First-principles data

- CrIrCo₂ (No. 63), Mn substitutional on Co (Mn(Co)), substituted fraction x = 1/16: DFT-PBEsol spin polarisation in the vicinity of the Fermi level 0.07 %
- Co3Ag2Cu2 (R3m): DFT-PBEsol cell length a 2.616 Å, unit-cell edge length c 44.71 Å, crystal density 9.770 g/cc, average nearest-neighbour interatomic distance 2.495 Å, smallest interatomic separation 2.379 Å
- Sr₃Pd₃GaSn₂ (No. 38): DFT-HSE06 calculated electronic band gap 0.00 eV
- RbBi₂Br₇ (110) (No. 2), t_film = 12.7 Å: vdW-DF3-opt1 ionization potential (IP) 5.87 eV
- CaIrNiP₂ (100) (No. 119), t_film = 7.9 Å: DFT-r2SCAN surface energy γ 1.03 J/m2
- tetragonal scheelite BiVO₄ (101), t_film = 4.7 Å: DFT-PBEsol surface energy γ 0.32 J/m2
- Mg₂Zn₂Te₃Se (No. 6): DFT-HSE06 crystal density 4.505 g/cc, average nearest-neighbour interatomic distance 2.578 Å, cell length a 7.129 Å, b-axis lattice constant 8.730 Å, unit-cell edge length c 7.595 Å, β angle of the conventional unit cell 90.10 degrees
- CaMg₂AsSb (11-20) (No. 156), t_film = 6.7 Å: r2SCAN+rVV10 calculated smallest direct gap 1.302 eV
- Sc₂MnS₄ (No. 12): DFT (LDA) highest spin magnetic moment among all atomic sites 4.532 Bohr magnetons [experimental value: Sc2MnS4 (cubic spinel, Fd-3m): ordered moment = 5.27 μB (single crystal, for Mn, 1.38 K, single-crystal neutron diffraction refinement)]
- D022-TiNi₃ (100), t_film = 5.3 Å: DFT-r2SCAN surface energy γ 2.69 J/m2
- wolframite InNbO₄, Bi substitutional on Nb (Bi(Nb)), substituted fraction x = 1/4: DFT-PBEsol energy of substitution 6.78 eV
- TaNiPdAu (No. 22): DFT (LDA) (remark: doubtful: it includes the strain energy of another functional's geometry) energy relative to the composition-weighted average of TaPd₂Au and TaNi₂Au in their I4/mmm forms 34.38 meV per atom
- Ag2SnTe3 (Cmc21), (100) surface, 6.7 Å film: DFT-HSE06 surface energy γ 0.12 J/m2
- Sr₂SnBiO₆ (No. 225): MACE-MPA-0 (machine-learned potential) average volume per atom 15.4 Å³ per atom
- Y₃Sc₂InN₆ (100) (No. 12), t_film = 5.0 Å: DFT-PBEsol electron work function 3.11 eV
- Hg₃STe₂ (010) (No. 44), t_film = 6.7 Å: DFT-PBEsol surface energy γ 0.20 J/m2
- La₂YSb₂ (No. 127), neutral C interstitial (Cᵢ), 30-atom host supercell: DFT-HSE06 near-Fermi-level density of states (DOS, window half-width ≈ 0.4 eV) 0.553 states/eV per atom
- Sr₄RuFeO₈ (No. 65), neutral O monovacancy (V(O)) (next to 1 Fe), 28-atom host supercell: DFT-PBEsol near-Fermi-level density of states (DOS, window half-width ≈ 0.4 eV) 0.423 states/eV per atom, spin polarisation in the vicinity of the Fermi level -27.97 %, cell spin magnetic moment 10.15 Bohr magnetons, highest spin magnetic moment among all atomic sites 3.121 Bohr magnetons
- K2Na2HgAs2 (R-3m), (11-20) surface, 10.6 Å film: DFT-HSE06 average nearest-neighbour interatomic distance 2.845 Å, slab thickness d between the centres of the outermost atoms 8.629 Å, smallest interatomic separation 2.484 Å
- KTl₂F₇ (No. 65): DFT-HSE06 cell length a 6.900 Å, b-axis lattice constant 11.20 Å, unit-cell edge length c 4.319 Å, crystal density 5.778 g/cc, average nearest-neighbour interatomic distance 2.273 Å, avg. distance from Tl to its 7 NNs 2.210 Å
- ordered Zr₀.₅Ti₀.₅O₂ (001) (No. 12), t_film = 21.7 Å: SevenNet-l3i5+D3(BJ) (machine-learned potential) surface energy γ 1.35 J/m2
- JBW zeolite SiO₂, neutral O monovacancy (V(O)) (site 4 of 4), 36-atom host supercell: DFT-HSE06 calculated maximum gap around the Fermi energy 6.743 eV, calculated electronic gap between occupied and empty levels 6.743 eV [experimental value: undoped SiO2 (phase not stated): band gap = 8.6 eV]
- InMnF₃ (100) (No. 40), t_film = 8.1 Å: DFT-HSE06 (remark: not the ground state; doubtful: the result may have an error that comes from the set-up or the analysis) highest spin magnetic moment among all atomic sites 4.317 Bohr magnetons
- Nb3WV2C6 (Pm), neutral Nb vacancy (site 3 of 3), 24-atom cell, from the pure elements: DFT-r2SCAN formation energy E_f 4.10 eV